Q: What does optB88-vdW give for Cs2SeI4 [I4/mmm] (+1.2% biaxial strain in the (001) plane)?
A: The minimum optical phonon frequency ω$_{min}$ at the Γ point (imaginary modes negative) is 10.80 1/cm.

Q: What does r2SCAN+SOC give for Ca$_{2}$FeO$_{3}$ [Immm, #71] (remark: doubtful)?
A: The maximum site-projected spin moment is 2.899 μ_B.

Task: estimate the r2SCAN meta-GGA result for BaAgN$_{2}$ [P4/mmm, #123] (using the BaAgO$_{2}$ cell parameters).
Answer: basal-plane ρλ 7.552 10⁻¹⁶ Ω m² and ρλ along the c-axis 12.09 10⁻¹⁶ Ω m²

Q: What does r2SCAN meta-GGA give for stannite Cu$_{2}$ZnSiTe$_{4}$ [I-42m, #121] (biaxially strained by +2.4% in the (100) plane) (remark: without LO-TO splitting)?
A: The top zone-centre optical mode is 340 1/cm.

Task: estimate the DFT-LDA result for Ca$_{3}$AlO [Pm-3m, #221].
Answer: heat of formation -1.47 eV atom⁻¹

Task: estimate the optB86b-vdW result for In$_{3}$AlN$_{3}$P [Cm, #8] (remark: doubtful: it includes the strain energy of another functional's geometry).
Answer: heat of formation -0.28 eV atom⁻¹

Q: What does WC give for GaAl$_{2}$As$_{3}$ [C222, #21]?
A: The direction-averaged hole mass m$_{h}$ (harmonic mean) is 0.179 m0.

Task: estimate the DD-r2SCANH+SOC result for Zn2Ga2O5 [R3m] (-3% biaxial strain in the (10-10) plane).
Answer: computed direct gap E$_{g}$,dir 4.182 eV

Task: estimate the PBE0 result for Sn3S5Te [P31m].
Answer: computed electronic band gap 2.31 eV

Task: estimate the rMS-RPBEl result for cubic dizirconium carbide [Fd-3m, #227].
Answer: heat of formation -0.73 eV atom⁻¹

Task: estimate the MACE-MPA-0 (machine-learned potential) result for perovskite bismuth indate [Pna2$_{1}$, #33].
Answer: volume 14.6 Å³/atom
In the lab, it shows a volume of 13.99 Å³/atom (diffraction).

Q: What does DFT-LDA give for Mg$_{2}$CoPtCu$_{4}$ [I4/mmm, #139] (remark: not the ground state)?
A: The net magnetic moment μ is 0.10 μB per atom.

Task: estimate the PET-OMAD-S (machine-learned potential) result for Li$_{3}$Lu$_{2}$ScPt$_{3}$Sn$_{3}$ [Imm2, #44].
Answer: Hill-averaged shear modulus G$_{H}$ 47.31 GPa, Young's modulus E in the Hill approximation 123.4 GPa, ν$_{VRH}$ 0.304, polycrystalline longitudinal sound velocity 3.962 km/s, polycrystalline transverse sound velocity 2.102 km/s and Θ$_{D}$ (elastic) 269.2 K

Task: estimate the DFT-LDA result for BeHgGe$_{2}$P$_{4}$ [I-4, #82].
Answer: computed electronic band gap 0.78 eV

Q: What does MACE-MPA-0 (machine-learned potential) give for Sc3Bi2AgSe8 [R3m]?
A: The Hill-averaged shear modulus G$_{H}$ is 8.47 GPa, the Young's modulus E in the Hill approximation is 23.84 GPa, the elastic constant C$_{11}$ is 55.68 GPa, the elastic constant C$_{12}$ is 33.98 GPa, the elastic constant C$_{13}$ is 36.50 GPa and the elastic constant C$_{33}$ is 63.06 GPa.

Task: estimate the HSE06 hybrid DFT result for CsKAuAs [Ama2, #40].
Answer: computed direct gap E$_{g}$,dir 1.710 eV